First-principles data

At the SCAN level, ordered Ba$_{0.25}$Sr$_{0.75}$HN [No. 44] shows a cell volume per atom of 15.8 A^3/atom.
At the HSE06 level, Al$_3$CuNi$_2$ [No. 10] shows a cell volume per atom of 12.2 A^3/atom.
According to PET-MAD-S 1.6+D3(BJ) (machine-learned potential), InK$_4$Br$_5$ [No. 87] has a cell volume per atom of 35.3 A^3/atom.
According to EAM (force field), ordered Mo$_{0.5}$W$_{0.5}$Au$_5$ [No. 12] has a cell volume per atom of 17.2 A^3/atom.
At the r2SCAN level, Al$_3$Rh$_2$Nb [No. 123] shows a cell volume per atom of 14.4 A^3/atom.
According to MACE-MPA-0 (machine-learned potential), Al$_2$PtNi$_2$Ca [No. 65] has a cell volume per atom of 16.2 A^3/atom.
At the PBEsol level, Cs2WO2F4 [C2/m] shows a cell volume per atom of 18.9 A^3/atom.
According to LDA, Y2C3N6 [C2/m] (-1.5% biaxial strain in the (001) plane) has a cell volume per atom of 11.8 A^3/atom.
At the PET-OMAD-S+D3(BJ) (machine-learned potential) level, GaBP$_2$ [No. 160] (+2% (0001) biaxial strain) shows a cell volume per atom of 15.6 A^3/atom.
According to PBEsol, ordered Ga$_{0.25}$Al$_{0.75}$P$_{0.25}$Sb$_{0.75}$ [No. 160] has a cell volume per atom of 26.9 A^3/atom.
According to vdW-DF-cx, RbBrF2 [R-3m] (-2.25% biaxial strain in the (0001) plane) has a cell volume per atom of 25.5 A^3/atom.
At the r2SCAN+rVV10 level, nickelous oxide [No. 131] shows a cell volume per atom of 9.6 A^3/atom. Experimentally, NiO (Fm-3m) has a volume of 9.08 Å³/atom (diffraction).
At the r2SCAN level, InSbO$_3$ [No. 160] (under an applied pressure of 6 GPa) shows a cell volume per atom of 14.8 A^3/atom.
At the r2SCANh level, PbZr$_3$Ba$_4$O$_{12}$ [No. 229] shows a cell volume per atom of 14.9 A^3/atom.
At the rVV10 level, SnZrHfSe$_6$ [No. 149] shows a cell volume per atom of 26.5 A^3/atom.
According to PBEsol+D4, RbCl$_2$ [No. 139] has a cell volume per atom of 32.7 A^3/atom.
According to PBEsol, IrNi$_3$La$_4$ [No. 6] has a cell volume per atom of 25.7 A^3/atom.
At the PBEsol level, ordered In$_{0.2}$Al$_{0.8}$P$_{0.6}$As$_{0.4}$ [No. 119] shows a cell volume per atom of 22.3 A^3/atom.
According to PET-MAD-S 1.6+D3(BJ) (machine-learned potential), Te2O3F2 [P-1] (-1% biaxial strain in the (001) plane) has a cell volume per atom of 13.9 A^3/atom.
According to r2SCAN+SOC, Ru$_7$Ti [No. 35] has a cell volume per atom of 13.7 A^3/atom.
At the PBEsol level, Pt$_2$HfSc$_2$ [No. 164] shows a cell volume per atom of 20.0 A^3/atom.
At the r2SCAN level, HgPbS$_2$ [No. 31] (under an applied pressure of 1 GPa) shows a cell volume per atom of 26.7 A^3/atom.
At the HSE06 level, Cu$_3$AuLi$_2$ [No. 123] shows a cell volume per atom of 13.9 A^3/atom.
At the r2SCAN level, Ga$_2$AgPd$_2$ [No. 164] shows a cell volume per atom of 17.0 A^3/atom.